Formula; Symmetry; Case; Method; Remark; Result; measured
Cd3TeO6; P2_1/c; -; DFT-PBEsol; -; theoretical band-gap energy 0.60 eV; -
ordered W0.5Mo0.5Se2; -; free-standing 2D crystal, uniaxial strain of +1.5% in the sheet plane, transverse to the shortest primitive vector; DFT-PBE; -; valence band maximum below the vacuum level 5.26 eV; -
KLaTi2O6 (potassium lanthanum titanium oxide); I-42m; biaxially strained by +1.6% in the (001) plane; DFT-PBEsol; -; theoretical minimum direct band gap 1.796 eV; -
alpha-CsPbI3; Pm-3m; 3 GPa; DFT (LDA); -; theoretical minimum direct band gap 0.492 eV; -
Ni6Si2Ge; P-6; 15 GPa; DFT-PBEsol; -; "density ρ 8.631 g cm⁻³; ⟨dNN⟩ 2.298 angstrom; min. Ni–1NN distance 2.258 angstrom; volume strain εV -6.554 %"; -
Ga3ScO6; R32; -; r²SCAN+D3(BJ); doubtful; mh* (harmonic average over directions) 1.852 m_0; -
SrPbZr2O6; Pmm2; at 7.5 GPa; DFT-PBE; -; average volume per atom 14.1 Å³/atom; -
Rh-Cu-Al compound RhCuAl2; P4mm; -; DFT-PBEsol; -; "D(E) averaged from about 0.2 eV below to about 0.2 eV above EF 0.425 states/eV per atom; average Fermi velocity 4.845 10⁵ m/s"; -
Cs2InScH6 (cesium indium scandium hydride); Fm-3m; -; DFT-PBEsol; -; formation enthalpy -0.15 eV per atom; -
Ta3CN2; Imm2; -; DFT (LDA); doubtful: it includes the strain energy of another functional's geometry; ΔE vs. Amm2 order 4.056 meV atom⁻¹; -
HfZrCN; P4/mmm; -; DFT-PBEsol; -; "c13 105.3 GPa; c33 591.7 GPa; c44 173.0 GPa; direction-averaged Drude plasma frequency 6.262 eV; ab-plane unscreened plasma frequency 6.126 eV; Drude ħω_p (c-axis component) 6.525 eV"; -
ZnNiTe2; P-3m1; on the lattice of MnNiTe2; DFT (LDA); -; "D(E) averaged from about 0.2 eV below to about 0.2 eV above EF 0.577 states/eV per atom; average Fermi velocity 6.157 10⁵ m/s"; -
ZrNb2MoN4 (zirconium niobium molybdenum nitride); Cm; -; DFT-PBEsol; -; D(E) averaged from about 0.2 eV below to about 0.2 eV above EF 0.319 states/eV per atom; -
Ag3SeS2; P4/mmm; -; MACE-MPA-0 (machine-learned potential); -; formation enthalpy 0.28 eV per atom; -
Ca-In-Bi compound Ca4InBi; P4mm; -; DFT-r2SCAN; -; formation enthalpy -0.63 eV per atom; -
Cd3Hg3Be5ZnS12; P31m; biaxially strained by -1.5% in the (0001) plane; DFT-r2SCAN; -; "mh* (harmonic average over directions) 0.470 m_0; ΔE vs. the undeformed cell 3.482 meV atom⁻¹; half-trace of the in-plane stress tensor (compression negative) -1.754 GPa"; -
Fe-Pt-Ni compound Fe8PtNi3; P-3m1; -; DFT-PBEsol; -; "D(E) averaged from about 0.4 eV below to about 0.4 eV above EF 1.131 states/eV per atom; spin polarization near EF -46.53 %; maximum spin magnetic moment on a single atom 2.628 Bohr magnetons"; -
Mg-Gd compound MgGd; Pm-3m; lattice parameters set to MgSc values; MACE-MPA-0 (machine-learned potential); -; "Voigt–Reuss–Hill shear modulus 38.75 GPa; E_Hill 98.66 GPa; c11 95.38 GPa; c12 61.04 GPa; c44 66.21 GPa; νH 0.273"; -
Pd; Fm-3m; -; MEAM (force field); -; average volume per atom 14.7 Å³/atom; volume = 14.71 Å³/atom (diffraction)
ZrTi3Si2Ge2; Pm; 4 GPa; DFT-r2SCAN; -; theoretical band-gap energy 0.00 eV; -
PtP2 (platinum phosphide); C2/c; lattice parameters set to NiP2 values; DFT-PBE; -; softest optical mode frequency at q = 0 (negative if unstable) 95.77 cm-1; -
YBiCr2O6 (yttrium bismuth chromium oxide); R3; biaxially strained by +1.2% in the (0001) plane; WC; -; net spin moment 0.60 μ_B/atom; -
CaGe2SiS5; Cm; -; DFT-PBE; -; formation enthalpy -0.62 eV per atom; -
ordered Ge0.25Si0.75O2; P3; biaxially strained by -2.4% in the (0001) plane; DFT-PBEsol; -; average volume per atom 15.6 Å³/atom; -